First-principles data

Experimentally, BiCuOSe (P4/nmm) has a band gap of 0.8 eV (ZrCuSiAs type). HSE06 gives BiCuOSe (P4/nmm) a calculated bandgap of 1.19 eV.
HSE06 gives NaAs2F7 (Pnnm) a calculated bandgap of 6.58 eV.
r²SCAN+U gives KCoMnF6 (I-4m2) a largest atomic magnetic moment of 3.36 μ_B, a saturation magnetic polarisation J_s of 0.00 T and an energy of the lowest non-ferromagnetic order relative to the ferromagnetic state of -17.5 meV per magnetic atom.
r²SCAN predicts that ReF₄ (C2/m) has a largest atomic magnetic moment of 1.25 μ_B, a saturation magnetic polarisation J_s of 0.00 T and an energy of the lowest non-ferromagnetic order relative to the ferromagnetic state of -120 meV per magnetic atom.
r²SCAN+rVV10 predicts that Hf3O4S2 (P-3m1) has a ΔE_f of -3.12 eV per atom.
r²SCAN+U predicts that RbFe₃O₆ (P6₃/m) (remark: the magnetic order is undecided) has a largest atomic magnetic moment of 3.93 μ_B, a saturation magnetic polarisation J_s of 0.23 T and an energy of the lowest non-ferromagnetic order relative to the ferromagnetic state of -27 meV per magnetic atom.
As measured, MnSe (P63mc) has a volume of 24.70 Å³/atom (diffraction). r²SCAN+rVV10 gives NiAs-type MnSe a volume of 19.4 Å³ per atom.
r²SCAN gives Rb₂HfF₆ (C2/c) a calculated smallest valence-to-conduction band separation at the same k-point of 7.21 eV.
r²SCAN predicts that KMgFeTe₃ (Cmcm) has a largest atomic magnetic moment of 3.50 μ_B, a saturation magnetic polarisation J_s of 0.00 T and an energy of the lowest non-ferromagnetic order relative to the ferromagnetic state of -230 meV per magnetic atom.
r²SCAN predicts that NaW₂O₆ (P4̄m2) has a largest atomic magnetic moment of 0.35 μ_B, a saturation magnetic polarisation J_s of 0.09 T, a spin polarization ratio at the Fermi energy (absolute value) of 98 % and an energy of the lowest non-ferromagnetic order relative to the ferromagnetic state of 56 meV per magnetic atom.
Experiment gives Rb3Mn2Cl7 (I4/mmm) a volume of 27.78 Å³/atom (diffraction). r²SCAN+U predicts that Rb3Mn2Cl7 (I4/mmm) has a volume of 28.2 Å³ per atom.
Measurements on HfO2 (phase not stated) find a formation enthalpy of -1147.7 kJ/mol. HSE06 predicts that cotunnite HfO₂ (Pnma) has a ΔE_f of -3.50 eV per atom.
r²SCAN predicts that AgRuO₃ (R3̄) has a density of 6.72 g cm⁻³, a formation energy ΔE_cp relative to the most competing phases of -18 meV atom⁻¹ and a cohesive energy of 4.34 eV per atom.
r²SCAN+rVV10 gives CdI2-type VCl₂ a largest atomic magnetic moment of 2.42 μ_B, a saturation magnetic polarisation J_s of 0.00 T and an energy of the lowest non-ferromagnetic order relative to the ferromagnetic state of -57 meV per magnetic atom.
r²SCAN gives SrAlSbTe₄ (Pmma) a magnetic moment per atom of 0.00 Bohr magnetons per atom.
r²SCAN+U gives perovskite MnVO₃ a magnetic moment per atom of 0.00 Bohr magnetons per atom.
r²SCAN+U predicts that Li₂FeSiO₄ (P4̄2c) has a magnetic moment per atom of 0.00 Bohr magnetons per atom.
r²SCAN predicts that CaCuZn₂Al₄ (P4/mmm) has a volume of 17.7 Å³ per atom.
r²SCAN gives NbFeGa (Cmcm) (remark: the magnetic order is undecided) a largest atomic magnetic moment of 2.48 μ_B, a saturation magnetic polarisation J_s of 0.00 T, a spin polarization ratio at the Fermi energy (absolute value) of 0.0 % and an energy of the lowest non-ferromagnetic order relative to the ferromagnetic state of -2 meV per magnetic atom.
r²SCAN predicts that Rh2MnPb (Fm-3m) has a ΔE_f of -0.28 eV per atom.
PBE predicts that ReRu₃Pt₂ (P6̄2m) has a density of 16.82 g cm⁻³, a formation energy ΔE_cp relative to the most competing phases of 7 meV atom⁻¹, a cohesive energy of 6.58 eV per atom and a DOS(E_F) of 0.83 per eV per atom.
r²SCAN gives Cu₂Te (P6/mmm) a volume of 23.2 Å³ per atom.
r²SCAN predicts that NaSc(CO₃)₂ (P4̄m2) has a magnetic moment per atom of 0.00 Bohr magnetons per atom.
r²SCAN predicts that CsGaSi₃As₄ (Cm) has a ΔE_f of -0.32 eV per atom.
r²SCAN gives LiTi₃C₂ (P6₃/mmc) (nonmagnetic calculation) a ΔE_f of -0.63 eV per atom.
r²SCAN+rVV10 gives BaPtCl6 (P-1) (no spin) a density of 4.27 g cm⁻³ and a cohesive energy of 3.57 eV per atom.
In experiments on SrSi2O2N2 (P1), the band gap is 5.88 eV. HSE06 gives SrSi2O2N2 (Cmc21) a calculated bandgap of 5.32 eV.
HSEsol gives BaY₂Se₄ (Cm) a volume of 31.5 Å³ per atom.
Experimentally, CuI (F-43m) has a volume of 27.74 Å³/atom (diffraction). vdW-DF-cx gives CuI (Cm) a volume of 26.3 Å³ per atom.
PBE gives CsBaLuCl₆ (P312) a ΔE_f of -2.36 eV per atom.
r²SCAN gives BaCuZnAs₂ (Cccm) a bulk modulus K of 59 GPa.
r²SCAN+U predicts that Li₃Fe(PO₄)₂ (C2/m) has a volume of 9.6 Å³ per atom.